Compound, Symmetry, Method, Remark, Result, experiment
HfAg, #129, r2SCAN+D4, -, cell length a 3.415 Å; c-axis lattice parameter 6.576 Å, -
3R-zirconium dichloride, -, BLYP, it relaxed far from the starting structure, cell length a 3.488 Å; c-axis lattice parameter 32.862 Å, a = 3.38 Å (3-layer polytype)
xenotime ytterbium orthophosphate, -, HSE06, -, cell length a 6.855 Å; c-axis lattice parameter 5.962 Å, "a = 6.816, c = 5.966 Å (tetragonal)"
KBOC (K₃B₆O₁₀Cl), #160, HSE06+D3, -, cell length a 10.017 Å; c-axis lattice parameter 8.783 Å, "a = 10.062, c = 8.836 Å (293 K, diffraction)"
Sr, Fm-3m, BEEF-vdW, -, cell length a 6.059 Å, "a = 6.085 Å (α, cF4)"
cubic sodium chlorate, -, RPBE, -, cell length a 6.926 Å, a = 6.577 Å
dysprosium vanadate (DyVO₄), #141, rev-vdW-DF2, -, cell length a 7.142 Å; c-axis lattice parameter 6.285 Å, "a = 7.143, c = 6.313 Å (diffraction)"
iridium diselenide (IrSe₂), #62, PBE+D3, -, cell length a 20.959 Å; lattice constant b 3.764 Å; c-axis lattice parameter 5.942 Å, "a = 20.94, b = 3.74, c = 5.93 Å (diffraction, on the paper's own axes)"
rutile ferrous fluoride, #136, PBE, -, cell length a 4.728 Å; c-axis lattice parameter 3.355 Å, "a = 4.69, c = 3.31 Å (rutile)"
Bi₄GeTe₇, #164, optB86b-vdW, -, cell length a 4.381 Å; c-axis lattice parameter 24.052 Å, "a = 4.36 Å (GeSb4Te7 type, trigonal)"
YGa2, P6/mmm, revPBE+D3, -, cell length a 4.185 Å; c-axis lattice parameter 3.970 Å, "a = 4.217, c = 4.111 Å (diffraction)"
wolframite-type magnesium tungsten oxide, -, r2SCAN+D3, -, cell length a 4.668 Å; lattice constant b 5.666 Å; c-axis lattice parameter 4.910 Å; lattice angle β 90.45 °, "a = 4.688 Å (single crystal, 293 K, single-crystal X-ray diffraction, on the paper's own axes)"